Crystal; Symmetry; System; Theory; Cell volume per atom [A^3/atom]; experimental value
Ge2Sn3; R3m; -; optPBE-vdW; 31.7; -
SnAu2SrBa; C2, no. 5; -; HSE06; 29.2; -
TiCrN; P4/nmm; -; r2SCAN; 10.3; -
SnPtS4; Imma; -; r2SCAN; 22.3; -
WC-type zirconium monosulfide; -; +1% equibiaxial strain in (10-10); LDA; 17.2; unstrained ZrS (P4/nmm): volume 19.88 Å³/atom (diffraction)
ordered CsK0.5Rb0.5Se0.25S0.75; Fmm2, no. 42; -; r2SCAN; 42.4; -
Nb2GaC MAX phase; P63/mmc; -1.2% biaxial strain in the (11-20) plane; r2SCAN; 14.2; -
Sr5OSe4; I4/mmm, no. 139; at a pressure of 1 GPa; PET-MAD-S 1.6 (machine-learned potential); 27.8; -
ordered In0.75Al0.25As; P3m1, no. 156; -0.75% equibiaxial strain in (0001); LDA; 25.9; -
GaB2P3; P3m1, no. 156; +1.6% equibiaxial strain in (0001); PET-MAD-S 1.6 (machine-learned potential); 14.6; -
dicobalt nitride (Co2N); Pnnm, no. 58; -; HSE06; 8.7; volume 9.52 Å³/atom (diffraction)
L10 MnPd; P4/mmm; -2.25% uniaxial strain along [110]; LDA; 13.4; unstrained MnPd (P4/mmm): volume 14.84 Å³/atom (diffraction)